Simulation summary

Q: What does r2SCAN+D3(BJ) give for a sheet of InGaSSe (P3m1) (4 layers) (remark: doubtful)?
A: The ionization energy is 5.70 eV.

Task: estimate the r2SCAN+rVV10+SOC result for Pd3AuSb8 (R-3, no. 148).
Answer: average DOS within approximately ±0.4 eV of the Fermi level 0.329 states/eV per atom

Q: What does PET-OMAD-S (machine-learned potential) give for MoWO6 (P4mm)?
A: The highest Γ-point phonon frequency of the simulation cell is 996.9 cm-1.

Q: What does HSE give for the (100) surface of K2AgAuS2 (C2/m) (12.1 Å film)?
A: The ionization energy is 4.59 eV.

Task: estimate the HSE result for HfTi2C2N(11-20) surface (P3m1, no. 156) (7.8 Å film).
Answer: vacuum work function 3.47 eV

Q: What does DFT-LDA give for half-Heusler TaIrGe?
A: The calculated band gap is 0.95 eV.
As measured, TaIrGe (F-43m) has a band gap of 1.64 eV (cubic half-Heusler (LiAlSi-type), ceramic, 300 K, UV-vis diffuse reflectance).

Q: What does rSCAN give for LaNiCu2 (P63/mmc, no. 194)?
A: The average DOS within approximately ±0.4 eV of the Fermi level is 0.667 states/eV per atom.

Q: What does r²SCAN give for Mg-site In in Ca4MgAu (F-43m, no. 216) (1 in 4)?
A: The average DOS within approximately ±0.4 eV of the Fermi level is 0.826 states/eV per atom.

Q: What does LAK give for GaBN2 (Amm2, no. 38)?
A: The hole effective mass (harmonic mean over directions) is 1.934 mₑ.

Task: estimate the r2SCAN+rVV10+SOC result for SnGe8C (Cm, no. 8).
Answer: average DOS within approximately ±0.4 eV of the Fermi level 0.103 states/eV per atom

Q: What does MACE-MPA-0 (machine-learned potential) give for Zr6C4NO (C2/m)?
A: The G_Hill is 161.8 GPa, the VRH Young's modulus is 398.9 GPa, the highest Γ-point phonon frequency of the simulation cell is 616.7 cm-1, the energy relative to the composition-weighted average of Zr6C5O and Zr6N5O in their C2/m forms is -31.14 meV atom⁻¹, the Poisson's ratio (Hill) is 0.233 and the polycrystalline P-wave velocity is 8.310 km/s.

Task: estimate the r²SCAN result for As-site Si (next to 2 Al and 2 In) in In4AlPAs4 (I-4m2, no. 119) (1 in 12).
Answer: cell length a 4.217 Å, lattice parameter c 30.05 Å, mean dopant–neighbour distance over the 4 closest atoms 2.520 Å and lattice volume change on a per-atom basis 0.047 %